compound & symmetry & theory & remark & highest-frequency Γ mode without LO–TO splitting [cm^-1] & experiment \\
\hline
La(CN2)F & Cmcm & r2SCAN meta-GGA & without LO-TO splitting & 2085 & - \\
Mg2GeSiN4 & Pmn21 & HSE06 hybrid DFT & without LO-TO splitting & 887 & - \\
okayamalite (Ca2SiB2O7) & - & r2SCAN meta-GGA & without LO-TO splitting & 1214 & - \\
InAlO3 & C2/m & HSE06 hybrid DFT & without LO-TO splitting & 801 & - \\
ordered inverse spinel MgIn2O4 & P4122 & r2SCAN meta-GGA & without LO-TO splitting & 667 & - \\
orthorhombic LaLuO3 & - & HSE06 hybrid DFT & without LO-TO splitting & 632 & - \\
LuVO4 & C2/m & HSE06 hybrid DFT & without LO-TO splitting & 980 & LuVO4 (I41/amd): highest zone-centre phonon = 899 cm⁻¹ (Raman) \\
CaWO4 & P2/c & r²SCAN+U & without LO-TO splitting & 910 & CaWO4 (scheelite, I41/a): highest zone-centre phonon = 912 cm⁻¹ (quoted from earlier observation) \\
T-GdTaO4 & - & r2SCAN meta-GGA & without LO-TO splitting & 819 & - \\
BaSnO3 & C2/c & r2SCAN meta-GGA & without LO-TO splitting & 760 & BaSnO3 (cubic perovskite, Pm-3m): highest zone-centre phonon = 723 cm⁻¹ (single crystal, LO3 mode, flux-grown, far-IR spectroscopy) \\
GdBiTe3 & R3m & r²SCAN+rVV10 & without LO-TO splitting & 152 & - \\
LiSr4B3N6 & Im-3m & HSEsol & without LO-TO splitting & 1728 & - \\
CaMn2O4 marokite & - & r2SCAN meta-GGA & without LO-TO splitting & 722 & - \\
BaTa2O6 & Pbam & HSE06 hybrid DFT & without LO-TO splitting & 854 & - \\
AlTaO4 & Pbcn & r2SCAN meta-GGA & without LO-TO splitting & 869 & - \\
wurtzite InP & P63mc & HSE06+D3 & without LO-TO splitting & 353 & InP (zinc blende, F-43m): highest zone-centre phonon = 302 cm⁻¹ (confocal micro-Raman) \\
La4B6O15 & C2/c & r2SCAN meta-GGA & without LO-TO splitting & 1155 & - \\
tialite (Al2TiO5) & - & HSE06 hybrid DFT & without LO-TO splitting & 907 & - \\
ThSiO4 & P21/c & r2SCAN meta-GGA & without LO-TO splitting & 989 & - \\
LaYO3 & Ibca & HSE06 hybrid DFT & without LO-TO splitting & 565 & - \\
orthorhombic CaVO3 & - & r²SCAN+U & without LO-TO splitting & 743 & - \\
hexagonal Bi2Ge2Te5 & P-3m1 & r²SCAN+rVV10 & without LO-TO splitting & 159 & - \\
Ca2BiVO6 & Cmc21 & HSE06 hybrid DFT & without LO-TO splitting & 888 & - \\
Ba2ZnO3 & C2/c & r2SCAN meta-GGA & without LO-TO splitting & 607 & - \\